## AgInTe2 in P-4m2
PBEsol results
average volume per atom: 33 Å³/atom
measured: AgInTe2 (I-42d): volume = 33.02 Å³/atom (diffraction)

## K4Na2AsSb in No. 187
SevenNet-l3i5 (machine-learned potential) results
c44: 7.88 GPa
Voigt-Reuss-Hill Poisson ratio ν_VRH: 0.277
longitudinal acoustic velocity (polycrystalline average): 3.291 km/s
speed of sound (shear waves, polycrystal): 1.828 km/s
ΘD (elastic): 183.8 K

## Cd3HgZn2Te6 in No. 156
SevenNet-0+D3(BJ) (machine-learned potential) results
softest optical mode frequency at q = 0 (negative if unstable): 14.31 cm-1

## MoSnO2 in No. 12
HSE06 results
electronic density of states near the Fermi level (within about 0.4 eV): 0.200 states/eV per atom
largest local magnetic moment (spin contribution): 1.863 Bohr magnetons

## RbTlI2O6 in No. 6
r2SCAN+rVV10 results
calculated band-gap energy: 2.8 eV

## CSi2 in No. 141
LDA results
electronic density of states near the Fermi level (within about 0.2 eV): 0.203 states/eV per atom

## GdIr3Pt2 in Cmmm
r2SCAN+SOC results
net spin moment: 1.1 Bohr magnetons per atom

## Zr3TiC in Pm-3m
SevenNet-l3i5 (machine-learned potential) results
formation enthalpy: -0.3 eV/atom

## RbCs2As in Fm-3m
revPBE0 results
calculated smallest direct gap: 1.900 eV

## InGa2AlSb4 in No. 38
MACE-MPA-0 (machine-learned potential) results
ΘD (elastic): 223.9 K

## SrLa2Hg3 in No. 123
r2SCAN+SOC results
electronic density of states near the Fermi level (within about 0.2 eV): 0.914 states/eV per atom

## Au4AgSn3 in No. 25, -2% [001] uniaxial strain
PET-OMat-S (machine-learned potential) results
average volume per atom: 23 Å³/atom

## Na4BaAs2 in No. 166
vdW-DF-cx results
hole conductivity effective mass (directional harmonic mean): 0.617 mₑ
VRH shear modulus G: 17.36 GPa
aggregate Young's modulus Y (VRH): 42.85 GPa
c11: 57.69 GPa
c12: 18.40 GPa

## YNiAuZn in No. 160, under biaxial strain of +2.25% in the (0001) plane, other dimensions fixed
PBEsol results
remark: without LO-TO splitting
top zone-centre optical mode: 194 cm-1

## CdZn4S2Te3 in No. 160, -0.8% equibiaxial strain in (10-10)
OFR2 results
calculated smallest direct gap: 0.555 eV

## Ba3SnS4O in R3m
HSE06 results
softest optical mode frequency at q = 0 (negative if unstable): 48.83 cm-1